Simulation summary

According to PBEsol, trigonal Au₂PbBaAs₂ [P-3m1] has a volume of 24.8 Å^3/atom.
According to PBEsol, Ta4OsFe3 [P4/mmm] has a volume of 14.5 Å^3/atom.
According to r2SCAN, orthorhombic CsAsS₃ [Immm] has a volume of 32.5 Å^3/atom.
At the r2SCAN level, theta-Al2Cu [I4/mcm] (-1.5% uniaxial strain along [100]) shows a volume of 14.3 Å^3/atom. When unstrained Al2Cu (I4/mcm) is measured, the volume is 14.96 Å³/atom (diffraction).
According to LDA, awaruite (FeNi₃) has a volume of 10.3 Å^3/atom. In experiments on it, the volume is 11.14 Å³/atom (diffraction).
At the SevenNet-l3i5 (machine-learned potential) level, Ti3Ir2NiIn2Si [Amm2] shows a volume of 15.9 Å^3/atom.
At the r2SCAN+rVV10 level, trigonal Mo₃ZrSe₂Te₆ [P3m1] shows a volume of 25.7 Å^3/atom.
At the HISS level, rhombohedral MnB₂GeO₆ [R-3] (↑↓↑↓ spin stacking of (10-11) planes) shows a volume of 9.1 Å^3/atom.
At the r2SCAN level, tetragonal molybdenum monoboride (+3% uniaxial deformation along [001]) shows a volume of 10.5 Å^3/atom. When unstrained MoB (I41/amd) is measured, the volume is 10.23 Å³/atom (diffraction).
According to PET-OMAD-S+D3(BJ) (machine-learned potential), orthorhombic InBr (indium monobromide) [Cmcm] has a volume of 28.6 Å^3/atom. Experimentally, it has a volume of 32.67 Å³/atom (diffraction).
According to PBEsol, orthorhombic ordered MnPd₂Si₀.₅Ge₀.₅ [Amm2] (↑↓↑↓ spin stacking of (110) planes) has a volume of 14.4 Å^3/atom.
According to r2SCAN, Ni2TaAl [P4/mmm] has a volume of 12.9 Å^3/atom.
According to HSE06, tetragonal ordered Zn₀.₅Cd₀.₅TlF₃ [P4/mmm] (pressure: 3 GPa) has a volume of 15.5 Å^3/atom.
According to r2SCAN+rVV10, trigonal SiBi₄Te₇ [P-3m1] (-1.5% equibiaxial strain in (0001)) has a volume of 32.8 Å^3/atom.
According to PBEsol, triclinic ordered NaInAs₀.₇₅P₀.₂₅ [P1] has a volume of 26.1 Å^3/atom.
According to MACE-MPA-0 (machine-learned potential), orthorhombic Ti₃ZrHf₂Ge₂Si [Amm2] has a volume of 17.6 Å^3/atom.